DFT results

Formula; Space group; Method; Estimated Ce³⁺ 5d→4f emission energy [eV]
O5 Si1 Sr3; P4/ncc, tetragonal; an estimate of Ce³⁺'s light (r2SCAN+U ΔSCF and a learned potential's force constants, scaled to measurement); 2.58
CaY2BeO5; P21/c; an estimate of Ce³⁺'s light (r2SCAN+U ΔSCF and a learned potential's force constants, scaled to measurement); 2.36
La3Ga5HfO14; P321; an estimate of Ce³⁺'s light (PBEsol ΔSCF and a learned potential's force constants, scaled to measurement); 3.28
Ca6 Hf1 O8; Fm3̄m, cubic; an estimate of Ce³⁺'s light (r2SCAN+U ΔSCF and a learned potential's force constants, scaled to measurement); 2.30
tetragonal SrHfO₃; -; an estimate of Ce³⁺'s light (r2SCAN+U ΔSCF and a learned potential's force constants, scaled to measurement); 3.64
Al2 O6 Sr3; I4/mmm, tetragonal; an estimate of Ce³⁺'s light (PBEsol ΔSCF and a learned potential's force constants, scaled to measurement); 1.63
Ca5Al6O14; Cmc21; an estimate of Ce³⁺'s light (r2SCAN+U ΔSCF and a learned potential's force constants, scaled to measurement); 3.11
Ca4 O5 Zn1; I4, tetragonal; an estimate of Ce³⁺'s light (PBEsol ΔSCF and a learned potential's force constants, scaled to measurement); 2.25